Computed values

We ran rev-vdW-DF2 on La3Cu2Zn4 (space group C2/m) and found that its computed band gap is 0.00 eV. When rhombohedral Hf2VS6 (space group R-3, #148) (-3% biaxial strain parallel to (0001)) is calculated with r²SCAN+D3(BJ), the computed band gap is 0.00 eV. We ran rMS-RPBEl on hexagonal Fe3AlGe2 (space group P6/mmm, #191) and found that its computed band gap is 0.00 eV. When AlB2N2Sb (space group P3m1) (on the lattice of AlB2N2As) is calculated with DFT (PBEsol), the computed band gap is 0.00 eV. We ran TPSSh on tetragonal ordered Cd0.2Zn0.8Se (space group I-4m2, #119) and found that its computed band gap is 1.87 eV. In experiments on Cd0.2Zn0.8Se (alloy, zincblende, F-43m), the band gap is 2.37 eV (film, 300 K, spectroscopic ellipsometry). When hexagonal Fe3Sn (space group P63/mmc, #194) (uniaxial strain ε = +1% along [1-100]) is calculated with PBEsol+DMFT, the computed band gap is 0.00 eV. When monoclinic YSc2InN4 (space group P2/m, #10) is calculated with WC, the computed band gap is 0.72 eV. When hexagonal MoSe2 (space group P-6m2, #187) (at 1 GPa) is calculated with DFT (PBEsol), the computed band gap is 0.89 eV. As measured, MoSe2 (2H, P63/mmc) at ambient pressure has a band gap of 1.1 eV (indirect, bulk).